DFT results

According to rigid-ion Morse (force field), cubic ordered Mg0.75Zn0.25O (space group Pm-3m) has a largest normal-mode wavenumber at the simulation cell's Brillouin-zone center of 654.3 1/cm and an enthalpy of mixing ΔH_mix from the Fm-3m end members MgO and ZnO of 2.530 meV per atom. According to DFT (LDA), TiCrC2 (space group R-3m) has a density of electronic states g(E) within roughly 0.2 eV on either side of the Fermi level of 0.487 states/eV per atom and a Fermi velocity averaged over the Fermi surface of 2.862 10⁵ m/s. At the DFT-PBEsol level, a Sb substitutional on vanadium in rutile VO2 (1 out of 8) shows a unit-cell parameter a of 4.553 Å, a length of lattice vector c of 2.878 Å, an average distance from the dopant site to its 6 nearest neighbors of 1.989 Å and a relative change in volume per atom of 3.446 %. According to RPBE, hexagonal MoP(11-20) surface (space group P-6m2) (slab thickness = 14.6 Å) has a computed VBM–CBM gap of 0.00 eV. Experimentally, bulk MoP (P-6m2) has a band gap of 0 eV (a metal, no gap). According to DFT-PBE, Pd2TeS3 (space group P21) has a formation energy per atom of -0.14 eV/atom. According to DFT-PBEsol, orthorhombic K2PdAs2 (space group Cmcm) has a V/N of 27.5 Å^3/atom. At the r2SCAN+SOC level, monoclinic In2Ga4PSb5 (space group Pm) shows a density of electronic states g(E) within roughly 0.4 eV on either side of the Fermi level of 0.055 states/eV per atom. At the PET-OMat-S (machine-learned potential) level, monoclinic PdNiGe2(0 1 0) surface (space group P21/m) (slab thickness = 3.6 Å) shows a surface energy per unit area of 0.91 J/m2. At the PET-OMat-S (machine-learned potential) level, monoclinic CoNiAl2 (space group P21) shows a V/N of 12.2 Å^3/atom. At the DFT-PBE level, a neutral Sb-on-Ta antisite in monoclinic TaSbO5 (space group Pm) (28-atom supercell, elemental reference states) (remark: doubtful: it includes the strain energy of another functional's geometry) shows a defect formation enthalpy ΔH_f of 5.77 eV. At the DFT-PBEsol level, TaPbS2 (space group P63/mmc) (remark: doubtful) shows a density of electronic states g(E) within roughly 0.2 eV on either side of the Fermi level of 0.382 states/eV per atom. At the DFT-PBEsol level, α-ZnP2(0 0 1) surface (slab thickness = 9.2 Å) shows a surface energy per unit area of 0.61 J/m2. According to r2SCAN+rVV10, a Ge substitutional on Sb in cubic Na3SbO4 (space group P-43n) (1 out of 4) (remark: doubtful: it includes the strain energy of another functional's geometry) has a substitution energy E_sub of 0.99 eV. At the DFT-PBEsol level, Cd substituting for Al (next to 12 Al) in CuAl3 (space group P4/mmm) (1 in 24) shows a density of electronic states g(E) within roughly 0.4 eV on either side of the Fermi level of 0.350 states/eV per atom. According to DFT (r2SCAN), orthorhombic PtNiSi2 (space group Pmc21) has a density of electronic states g(E) within roughly 0.2 eV on either side of the Fermi level of 0.234 states/eV per atom. According to DFT (r2SCAN), a neutral P-on-Al antisite (next to 4 P) in Al4P3As (space group P-4m2) (under +1.5% of biaxial strain in the (001) plane, 32-atom cell) has a computed energy separation between the highest filled and lowest empty states of 0.000 eV. At the DFT (r2SCAN) level, cubic TiMg(1 1 0) surface (space group Pm-3m) (slab thickness = 11.8 Å) shows a density of electronic states g(E) within roughly 0.2 eV on either side of the Fermi level of 1.377 states/eV per atom. At the DFT-PBEsol level, an As substitutional on P (site 1 of 2) in rhombohedral Sn4P3 (space group R-3m) (1 out of 12) shows a substitution energy E_sub of 0.02 eV. According to MS2, a neutral Ga monovacancy (site 3 of 3) in rhombohedral Ga7Te10 (space group R32) (tellurium-rich, 34 atoms/cell) (remark: doubtful: it includes the strain energy of another functional's geometry) has a defect formation enthalpy ΔH_f of 1.02 eV. At the DFT-PBEsol level, a neutral Ti monovacancy (next to 8 Si and 4 Ti) in orthorhombic NbTi3Si4 (space group Pmmm) (32-atom supercell, elemental reference states) shows a defect formation enthalpy ΔH_f of 1.87 eV. According to DFT-PBEsol, trigonal GaAlNAs(11-20) surface (space group P3m1) (slab thickness = 7.1 Å) has an electron affinity (EA) of 4.08 eV. According to PBE+D3(BJ), Ti2N2ClBr (space group R3m) has a unit-cell parameter a of 3.397 Å and a length of lattice vector c of 27.56 Å. According to PET-MAD-S 1.6 (machine-learned potential), cubic Ba2GaVO6 (space group Fm-3m) has a K_0 of 170 GPa. At the DFT-PBE level, the (0001) surface of β-Si3N4 (space group P63/m) (7.3 Å film) shows a computed VBM–CBM gap of 1.88 eV. Experiment gives bulk Si3N4 (amorphous) a band gap of 5.0 eV (stoichiometric).